Computed values

compound & symmetry & theory & result & observed \\
\hline
Si$_{2}$NH$_{7}$ & P2$_{1}$ & r2SCAN+D4 & density 1.13 g/cm³; energy above competing phases 68 meV/atom & - \\
Fe$_{2}$O(PO$_{4}$) & I4$_{1}$md & DFT-r2SCAN & largest atomic moment 3.71 μB; magnetisation 0.00 T; lead of parallel spins over the best other order -85 meV per magnetic atom & Fe2O(PO4) (Pnma): ordered moment = 4.22 μB (for Fe, the larger of two iron sites, at 12.1 K) \\
Lu$_{2}$CI$_{2}$ & P-3m1 & DD-r2SCANH with spin-orbit coupling & excess of the least direct gap over the band gap by DD-r2SCANH 0.95 eV & - \\
Cs$_{2}$ZrSe$_{3}$ & Cmcm & DFT-PBE & calculated band gap 1.40 eV & - \\
Li$_{5}$Mn$_{3}$O$_{8}$ & P1 & r2SCANh & band gap by r2SCANh 1.62 eV; excess of the least direct gap over the band gap by r2SCANh 0.21 eV & - \\
perovskite cesium cadmium fluoride & - & r2SCAN0 & energy of formation -2.79 eV per atom & - \\
β-copper pyroarsenate & - & constrained RPA (on PBEsol's bands without spin) & repulsion U in the frontier d bands by constrained RPA 4.6 eV; Hund's coupling J in the frontier d bands by constrained RPA 0.48 eV; ratio U/W of the frontier d bands by constrained RPA 1.95; ratio of the cost of moving an electron between two ions to its orbitals' spread by hopping 3.24 & - \\
Zr$_{2}$FeAl$_{3}$ & Pmna & DFT-PBE & energy of formation -0.49 eV per atom & - \\
CrVMoO$_{7}$ & P-1 & DFT-PBE & volume 14.2 Å³ per atom & volume = 13.93 Å³/atom (293 K, diffraction) \\
RbPbVO$_{4}$ & P2$_{1}$/m & DFT-r2SCAN & calculated least direct gap 3.83 eV & - \\
Nb$_{3}$Co$_{10}$Al$_{8}$Ge$_{3}$ & P-4m2 & DFT-r2SCAN & largest atomic moment 0.65 μB; magnetisation 0.00 T; size of the spin polarisation at Fermi level 0.0 %; lead of parallel spins over the best other order -6.2 meV per magnetic atom & - \\
AlPO$_{4}$ (aluminium phosphate) & P-1 & DFT-HSE06 & calculated band gap 7.51 eV & AlPO4 (phase not stated): optical gap = 8.1 eV \\